Simulation summary

Within PBEsol, GeO4Zr (#65) (same cell size and shape as TiGeO4) (remark: without LO-TO splitting) is found to have a highest optical phonon frequency at Γ of 924 1/cm. In experiments on unstrained GeO4Zr (I41/a), the highest zone-centre phonon is 802 cm⁻¹ (powder, Raman spectroscopy).